Calculations on Ge2Bi2S5 (space group Cm) with GLLB-SC yield a theoretical minimum direct band gap of 1.384 eV.
With vdW-DF-C09, we obtain for InGaZnO₄ (space group R3m, #160) a theoretical minimum direct band gap of 1.289 eV. In experiments on InGaZnO4 (R-3m), the band gap is 3.27 eV (powder, optical gap).
With DD-r2SCANH, we obtain for InAl₃STe₅ (space group Cm, #8) (at 4.5 GPa) a theoretical VBM–CBM gap of 1.2 eV.
Calculations on CaSnC₂O₆ (space group R-3, #148) (+1.5% biaxial strain in the (0001) plane) with DFT-PBEsol yield a me* of 1.16 m_e.
Calculations on Ag₂ZnSiS₄ (space group Pc, #7) (at 1.5 GPa) with DFT-HSE06 yield an atomic volume of 21 Å³/atom.
Calculations on Rh₃Co₄Ni (space group Pm, #6) with BEEF-vdW yield a total magnetic moment per atom of 1.2 μB/atom.
With DFT-r2SCAN, we obtain for La₂Pt₈NiPd (space group P6/mmm, #191) an average DOS within approximately ±0.4 eV of the Fermi level of 0.682 states/eV per atom and a relative energy vs. P-6m2 ordering of -17.81 meV per atom.
With DFT-PBEsol, we obtain for Sc₄SiSe₂S (space group Fmmm, #69) an average DOS within approximately ±0.4 eV of the Fermi level of 0.384 states/eV per atom.
Calculations on SrGaP₂O₈ (space group C2/m, #12) with DFT-r2SCAN yield an atomic volume of 13 Å³/atom.
Calculations on Ag₂SiO₃ (space group P2₁2₁2₁, #19) (+1.5% biaxial strain in the (001) plane) with DFT-HSE06 yield a theoretical minimum direct band gap of 2.089 eV.
With EAM (force field), we obtain for Ag₉Cu (space group C2/m, #12) a bulk modulus of 109 GPa.
With AM05, we obtain for Ta₃C₂ (space group Cmcm, #63) (remark: doubtful: it includes the strain energy of another functional's geometry) an enthalpy of formation of -0.5 eV atom⁻¹.
With DFT (LDA), we obtain for Ni₃Ag₆In₂ (space group C2/m, #12) an average DOS within approximately ±0.4 eV of the Fermi level of 0.555 states/eV per atom.
Calculations on Zn₇Se₅Te₂ (space group R3m, #160) with DFT-r2SCAN yield a harmonic average of the effective mass of holes over crystal directions of 0.290 m_e.
With DFT-r2SCAN, we obtain for Hf3NbC2Si2 (space group P-3m1) (P-3m1 order with 17% unlike pairs) a crystal density of 9.819 g cm⁻³, a mean NN distance of 2.376 Å, a lattice parameter a of 3.235 Å and a c-axis length of 26.45 Å.
Calculations on TiNi₅ (space group Cmmm, #65) with DFT-r2SCAN yield a lattice parameter a of 3.530 Å, a b lattice parameter of 10.56 Å, a c-axis length of 3.562 Å, a crystal density of 8.534 g cm⁻³, a mean NN distance of 2.472 Å and a shortest Ni–X distance (X any atom) of 2.439 Å.
Calculations on VAu₂ (space group Cmcm, #63) (-1.5% biaxial strain in the (001) plane) with DFT-PBEsol yield an average DOS within approximately ±0.4 eV of the Fermi level of 0.927 states/eV per atom, a largest on-site spin moment of 1.793 μ_B, an elastic strain energy of 7.846 meV per atom and an avg. in-plane stress (+ = tension) of -6.058 GPa.
Calculations on CoPd₄In₅ (space group P4/mmm, #123) with MACE-MPA-0 (machine-learned potential) yield a single-crystal elastic constant C44 of 50.69 GPa, a polycrystalline Poisson's ratio ν (Hill average) of 0.378, a longitudinal wave velocity of the polycrystalline aggregate of 3.858 km/s, a speed of sound (shear waves, polycrystal) of 1.706 km/s and a Debye temperature from elastic constants of 221.7 K.
With sX-LDA, we obtain for Au2Mg (space group P63/mmc) an average DOS within approximately ±0.2 eV of the Fermi level of 0.265 states/eV per atom.
Calculations on CuCdHgGaSe4 (space group I-4) with DFT-r2SCAN yield an atomic volume of 25 Å³/atom.
Calculations on FeCo₇ (space group Cmmm, #65) with PET-OMat-S (machine-learned potential) yield a bulk modulus of 178 GPa.
With GW (G₀W₀@r2SCAN), we obtain for MgAl₂O₄ (space group R3m, #160) (-3.6% uniaxial strain along [11-20]) a theoretical minimum direct band gap of 7.620 eV.
Calculations on TiNb2Mn3 (space group P4/mmm) with DFT-PBEsol yield a total magnetic moment per atom of 0.0 μB/atom.
Calculations on Y3Si7 (space group Cmmm) with DFT-r2SCAN yield an enthalpy of formation of -0.4 eV atom⁻¹.
With DFT-HSE06, we obtain for SrTaO₃ (space group I4/mcm, #140) an average DOS within approximately ±0.4 eV of the Fermi level of 0.197 states/eV per atom.
With PET-OMat-S (machine-learned potential), we obtain for PuGe (space group Pnma, #62) (+1.5% biaxial strain in the (100) plane, other dimensions held) (remark: doubtful: it relaxed to a cell whose proportions differ from the given one's by over 8%) an elastic strain energy of 4.726 meV per atom and an avg. in-plane stress (+ = tension) of 2.024 GPa.
With r2SCAN+rVV10, we obtain for alpha-KrF₂ (at 1 GPa) a theoretical VBM–CBM gap of 3.2 eV.
Calculations on Si (space group Ia-3) (+3.6% uniaxial strain along [001]) with r2SCAN+rVV10 yield a theoretical VBM–CBM gap of 0.0 eV. Measurements on unstrained Si (BC8, Ia-3) find a band gap of 0.03 eV (direct).
Calculations on HfZr3O8 (space group I-42m) (-0.75% biaxial strain in the (100) plane) with DD-RSH-CAM yield a photon energy at which the absorption coefficient reaches 10 μm⁻¹ of 7.005 eV, a R(589 nm) of 12.37 %, a real refractive index (589 nm) of 2.085, an imaginary refractive index (589 nm) of 0.000, a real refractive index (193 nm) of 2.527 and an imaginary refractive index (193 nm) of 0.000.
Calculations on In₃GaTe₂Se₂ (space group R3m, #160) with HLE17 yield a me* of 0.16 m_e.
Calculations on Hf₄Mn (space group Ibam, #72) (-0.5% biaxial strain in the (001) plane) with DFT-PBEsol yield a maximum first-shell bond length around hafnium of 3.456 Å and a strain component in the direction normal to (001) of 0.568 %.
Calculations on ZnGaAlSe₃Te (space group P1, #1) with SevenNet-l3i5 (machine-learned potential) yield an atomic volume of 27 Å³/atom.